First-principles data

Within PBE, ordered Si0.5Ge0.5 (Amm2, orthorhombic) (biaxial ε_∥ = +2.4%, (100) plane) is found to have a mean atomic volume of 23 A^3/atom.
Within r2SCAN, AgAl (Cmmm, orthorhombic) (pressurized to 10 GPa) is found to have a mean atomic volume of 15 A^3/atom. When AgAl (R-3m) at ambient pressure is measured, the volume is 17.18 Å³/atom (diffraction).
NbO6Pb2Sn (P4/mmm, tetragonal) was studied in MACE-MPA-0 (machine-learned potential), where its mean atomic volume equals 14 A^3/atom.
Within PBEsol, C2SiTi (P3m1, trigonal) is found to have a mean atomic volume of 12 A^3/atom.
TaWN2 (Pmm2) (+3% biaxial strain in the (010) plane) was studied in PBE, where its mean atomic volume equals 11 A^3/atom.
Within PBEsol, NbSe8Ti3 (Pm-3m, cubic) (pressurized to 4.5 GPa) is found to have a mean atomic volume of 20 A^3/atom.
GeO8Si2Ti (Immm, orthorhombic) (biaxial ε_∥ = +2%, (100) plane) was studied in rSCAN, where its mean atomic volume equals 9 A^3/atom.
Within PET-OMAD-S (machine-learned potential), Ti2TaRu3 (Cmmm) is found to have a mean atomic volume of 15 A^3/atom.
4H diamond (C) (P63/mmc) was studied in PBEsol, where its mean atomic volume equals 6 A^3/atom. Experiment gives C (Fd-3m) a volume of 5.67 Å³/atom (293 K, diffraction).
Within PBEsol, TaNb4P5 (P-6m2) is found to have a mean atomic volume of 16 A^3/atom.
As2Au2S3Se2Te (Cm, monoclinic) was studied in PET-OMAD-S (machine-learned potential), where its mean atomic volume equals 25 A^3/atom.
Within PBE, BCo (Pnma, orthorhombic) (pressurized to 10 GPa) is found to have a mean atomic volume of 8 A^3/atom. In the lab, BCo (Pnma) at ambient pressure shows a volume of 7.86 Å³/atom (diffraction).
Within AM05, MoN2Ti (P63/mmc, hexagonal) is found to have a mean atomic volume of 10 A^3/atom.
Within PBE, InN4Sc2Y (R3m, rhombohedral) is found to have a mean atomic volume of 13 A^3/atom.
CSi (P63/mmc, hexagonal) was studied in LDA, where its mean atomic volume equals 14 A^3/atom. As measured, CSi (R3m) has a volume of 10.33 Å³/atom (diffraction).
monoclinic HfO2 (P21/c) was studied in r2SCAN, where its mean atomic volume equals 11 A^3/atom. In the lab, it shows a volume of 11.53 Å³/atom (diffraction).
Within rev-vdW-DF2, L12 Pt3Zn is found to have a mean atomic volume of 15 A^3/atom. Measurements on Pt3Zn (Pm-3m) find a volume of 14.75 Å³/atom (diffraction).
Within PBE+rVV10L, Be2CdHgS4 (P3m1, trigonal) is found to have a mean atomic volume of 20 A^3/atom.
B19 IrMo was studied in SevenNet-0 (machine-learned potential), where its mean atomic volume equals 15 A^3/atom. In the lab, IrMo (Pmma) shows a volume of 14.64 Å³/atom (diffraction).
CaO8PbW2 (I-4, tetragonal) (pressurized to 15 GPa) was studied in r2SCAN, where its mean atomic volume equals 12 A^3/atom.
C7Sn (Cm, monoclinic) was studied in GFN1-xTB (tight binding) (remark: doubtful: it relaxed to a cell whose proportions differ from the given one's by over 8%), where its mean atomic volume equals 9 A^3/atom.
Cd7Ge (P4/mmm, tetragonal) was studied in r2SCAN, where its mean atomic volume equals 22 A^3/atom.
Within PET-OMAD-S (machine-learned potential), K2NbO6Ta (Fm-3m, cubic) is found to have a mean atomic volume of 13 A^3/atom.
Within PET-OMat-S+D3(BJ) (machine-learned potential), ordered Ge0.5Si0.5O2 (Cmmm, orthorhombic) (biaxial ε_∥ = -3%, (001) plane) is found to have a mean atomic volume of 8 A^3/atom.
Within SevenNet-0+D3(BJ) (machine-learned potential), TiO2 (C2221) is found to have a mean atomic volume of 25 A^3/atom. Measurements on TiO2 (P42/mnm) find a volume of 10.40 Å³/atom (diffraction).
Within PET-OMat-S+D3(BJ) (machine-learned potential), B2NP (Amm2, orthorhombic) is found to have a mean atomic volume of 12 A^3/atom.
CsRbSr2I6 (P4/mmm) was studied in SevenNet-l3i5 (machine-learned potential), where its mean atomic volume equals 54 A^3/atom.
Within r2SCAN, ordered AlAs0.5Sb0.5 (P-4m2, tetragonal) is found to have a mean atomic volume of 26 A^3/atom.
CdCuAl4O8 (F-43m) was studied in MACE-MPA-0 (machine-learned potential), where its mean atomic volume equals 10 A^3/atom.
BNNiP (P-6m2, hexagonal) (biaxial ε_∥ = +1.2%, (0001) plane) was studied in LDA, where its mean atomic volume equals 13 A^3/atom.
Within PBEsol, PtSiV (F-43m, cubic) is found to have a mean atomic volume of 16 A^3/atom.
Within PET-OMat-S (machine-learned potential), NbP3Ta2 (P-6, hexagonal) is found to have a mean atomic volume of 18 A^3/atom.